First-principles data

Task: estimate the GGA-PBE result for rhombohedral PbGe4STe4 [R3m, #160].
Answer: theoretical smallest direct gap 0.622 eV

Task: estimate the HSE06@PBE result for trigonal PbSb4Te7 [P-3m1, #164] (remark: doubtful: the step to a band edge, which was taken from another method's bands, may not hold here).
Answer: theoretical smallest direct gap 0.162 eV

Q: What does rSCAN give for tetragonal SrCaTi2O6 (strontium calcium titanium oxide) [I-42m, #121]?
A: The theoretical smallest direct gap is 2.659 eV.

Q: What does revPBE give for tetragonal SrPbTi2O6 (strontium lead titanium oxide) [I4mm, #107] (using the BaSrTi2O6 cell parameters)?
A: The theoretical smallest direct gap is 2.015 eV.

Q: What does PBE0 give for rhombohedral ordered Sn0.125Ge0.125Si0.75 [R3m, #160]?
A: The theoretical smallest direct gap is 1.375 eV.

Q: What does GGA-PBEsol give for trigonal GeC5 [P3m1, #156] ((0001)-plane biaxial strain: +1.2%)?
A: The theoretical smallest direct gap is 2.604 eV.

Task: estimate the HSE06@PBE result for MgHgCl2Br2 [Cm].
Answer: theoretical smallest direct gap 3.457 eV

Q: What does RPBE+D4 give for wurtzite AlN?
A: The theoretical smallest direct gap is 4.366 eV.
Measurements on it find a band gap of 6.3 eV (hexagonal).

Q: What does PBEsol+D3 give for trigonal ordered Sn0.2Si0.8C [P3m1, #156]?
A: The theoretical smallest direct gap is 2.173 eV.

Task: estimate the GW (G₀W₀@PBE) result for monoclinic ordered Hf0.5Zr0.5S2 [P2/m, #10] ((100)-plane biaxial strain: -2%).
Answer: theoretical smallest direct gap 1.654 eV

Task: estimate the GGA-PBE result for Cu2InGaO4 [Pmma].
Answer: theoretical smallest direct gap 0.405 eV

Q: What does LDA+U give for hexagonal ordered Sn0.5Si0.5O2 [P6_3mc, #186]?
A: The theoretical smallest direct gap is 2.782 eV.

Task: estimate the vdW-DF2 result for 1T-HfSe2 [P-3m1, #164] ((0001)-plane biaxial strain: +1%).
Answer: theoretical smallest direct gap 1.316 eV
In experiments on unstrained HfSe2 (1T, P-3m1), the smallest direct gap is 2.02 eV (reflectivity).

Task: estimate the TPSS result for tetragonal BaSrZr2O6 (barium strontium zirconium oxide) [P4/mmm, #123].
Answer: theoretical smallest direct gap 3.494 eV

Q: What does GGA-PBEsol give for tetragonal In2GaAlSb4 (indium gallium aluminum antimonide) [P-4m2, #115] (remark: doubtful: the gap is so narrow that the bands may be crossed or inverted)?
A: The theoretical smallest direct gap is 0.050 eV.

Task: estimate the GGA-PBEsol result for InGaPAs [P3m1] (-1% uniaxial strain along [0001]) (remark: doubtful: the gap is so narrow that the bands may be crossed or inverted).
Answer: theoretical smallest direct gap 0.094 eV